First-principles data

GaSnSr [P63mc]; PBE; ρ_calc 5.18 g/cc; signed distance to the hull of all other phases (positive above) 24 meV/atom; cohesion energy 2.99 eV/atom; DOS at EF 0.30 per eV per atom
NaSbF6 [R-3]; r2SCAN+rVV10; lowest optical phonon frequency ω_opt(Γ) 100 cm⁻¹; highest zone-centre vibrational frequency including the LO shift 700 cm⁻¹
BiTe3Y [R3m]; r2SCAN; computed energy band gap 1.37 eV
BiF3 [P63/mmc]; r2SCAN; net spin moment 0.00 μ_B/atom
Ba2SeCl2 [P-3m1]; r2SCAN+rVV10; ρ_calc 4.18 g/cc; signed distance to the hull of all other phases (positive above) 36 meV/atom; cohesion energy 4.70 eV/atom
Ca3LiN4Nb [P-1]; r2SCAN with independent particles and HSE06's gap, where absorption reaches 1 per μm (remark: by direct transitions alone, 0.18 eV above the indirect gap); optical absorption edge taken at α = 1 μm⁻¹ 3.32 eV
AlCTi2 MAX phase; r2SCAN; lowest principal resistivity ρ_min at 300 K (phonon scattering only) 8.45 μΩ cm
Ga2Pt3Sr [P6/mmm]; r2SCAN; computed energy band gap 0.00 eV
AsH3O3 [R-3]; r2SCAN+rVV10; net spin moment 0.00 μ_B/atom
AlF6Li3 [R3]; r2SCAN; average volume per atom 9.2 Å³ per atom
BiFPo [R-3m]; vdW-DF-cx; ρ_calc 8.98 g/cc
NbS3-I [P-1]; HSE06; computed energy band gap 1.12 eV [experimental value: band gap 1.0 eV (photoconduction edge)]